First-principles data

Yb3GeO [Pnma] by r2SCAN+rVV10 -> density 10.12 g/cm³, energy above competing phases -14 meV/atom, cohesive energy 4.50 eV/atom, states at Fermi level 0.32 per eV per atom
BaIr4Al4 [P4/nmm], (001) surface by r²SCAN -> surface energy 0.2 J/m2
Ag/Ag(100) at +2% strain, 240 K and 0.05 ML/s by PBE barriers and bonds in kinetic Monte Carlo -> log10 of the islands per cm² 13.04, seed left bare at 1 ML 6.56 %
Heusler Ru2TaGa [Fm-3m] by r²SCAN -> magnetic moment 0.0 μB/atom
AlTlO2 [R32] by r²SCAN -> formation energy -2.3 eV/atom
wurtzite gallium arsenide [P6_3mc] by HSE -> calculated least direct gap 1.35 eV [measured: GaAs (zincblende, F-43m): band gap 1.43 eV]
rock-salt ZrSe [Fm-3m] by r²SCAN -> magnetic moment 0.0 μB/atom
10^17.05 cm⁻³ Mg-doped GaP from growth at 850 °C and anion share 0.7 by VASP (PBEsol with hybrid band edges) -> log10 of the holes per cm³ 17.02, acceptor level 0.0392 eV, log10 of the compensating charge per cm³ 14.79, supersaturation -0.383 eV
CoPrSi2 [Cmcm] by r²SCAN (remark: 4f moments left out) -> magnetic moment 0.0 μB/atom
CuGaO2 doped to 10^18.5 cm⁻³ with magnesium and prepared at a growth temperature of 1100 °C, a copper share of 1 and an anion share of 1 by our DFT code (r2SCAN) -> log10 of the compensating charge per cm³ 16.17
Cu2SmSi2 [I4/mmm], point defect H_i by r²SCAN (remark: 4f moments left out) -> binding energy of one added H atom -0.70 eV, volume that one added H atom takes up 2.9 Å³, change of the cell's net moment with one H atom added 0.00 μB
InTl2LiCl6 (112) [I4/m], against: GaAs by HSE06, with the vacuum from r2SCAN+rVV10 -> ionisation energy by HSE06 8.04 eV, electron affinity by HSE06 3.84 eV
CsVO2(OH)2 [Fdd2] by DD-r2SCANH with spin-orbit coupling -> calculated band gap 7.8 eV
SnMgLa [Pnma] by r²SCAN -> density 5.50 g/cm³, energy above competing phases 7 meV/atom, cohesive energy 3.67 eV/atom, states at Fermi level 0.44 per eV per atom
InZnIO6 [P312] by r2SCAN+rVV10 -> magnetic moment 0.0 μB/atom
Si(001) surface with 2 Si removed and 1 C and 2 H introduced (configuration 945867) by r²SCAN -> energy from the start -0.71 eV
Ru2AcB2 [Fddd] by GGA-PBE -> magnetic moment 0.0 μB/atom
Al4LaBaH [P3m1] by r²SCAN -> formation energy -0.4 eV/atom
ThNI (thorium nitride iodide) [R-3m] by r2SCAN+rVV10 -> formation energy -2.0 eV/atom
Yb2Pd2Cd [P4/mbm], (211) surface by r²SCAN -> surface energy 1.0 J/m2
TiN/HfO2 (2.2 nm)/SiO2 (0.4 nm) gate stack with 2 Al and 1 Zr in the cap plane, 3 vacancies in the oxygen plane and 4 vacancies in the contact plane by our DFT code (PBE) -> threshold voltage 0.538 V, log10 of the gate leakage -5.24 A/cm², channel charge 2.84 10¹²/cm², effective work function 4.73 eV, work of separation 7.10 J/m²
LiMgPO4 [Cmcm] by r²SCAN -> calculated band gap 6.2 eV
NiYbGe [Pnma] by r²SCAN -> calculated band gap 0.0 eV
InAs–GaAs alloy (47% GaAs) doped with Mg to 10^16.1 cm⁻³, grown at 750 °C, anion share 0.2 and a hydrogen partial pressure of 10^−1 bar, with a post-growth anneal at 400 °C by VASP (PBEsol) -> log10 of the holes per cm³ 18.05, acceptor level 0.0173 eV, supersaturation -0.892 eV
delta-uranium trioxide by HSE -> calculated band gap 3.2 eV [measured: band gap 2.17 eV (experimental value quoted from Idriss)]
IrPtCl7F [C2], spin polarization neglected by r2SCAN+rVV10 -> formation energy -0.7 eV/atom
CrB-type scandium monosilicide by r²SCAN -> magnetic moment 0.0 μB/atom
GaOCl (gallium oxychloride) [P4/nmm] by HSE06+D3 -> formation energy -1.2 eV/atom
Sr2AlH4I3 [P21] by r2SCAN+rVV10 -> density 3.62 g/cm³, energy above competing phases 40 meV/atom, cohesive energy 3.14 eV/atom
CsRb2BN2 [I4/mmm] by HSE -> calculated band gap 2.7 eV
CdPtBa [Pnma] by r²SCAN -> density 9.28 g/cm³, energy above competing phases -11 meV/atom, cohesive energy 3.64 eV/atom, states at Fermi level 0.32 per eV per atom
beta-lithium boron nitride, ion: Li, by: vacancy, directions: 3 by r2SCAN (on a learned potential's structures, which DFT didn't relax again where its forces were small, with any size correction from that potential's own relaxations) -> migration barrier for Li by vacancies in all three directions 0.55 eV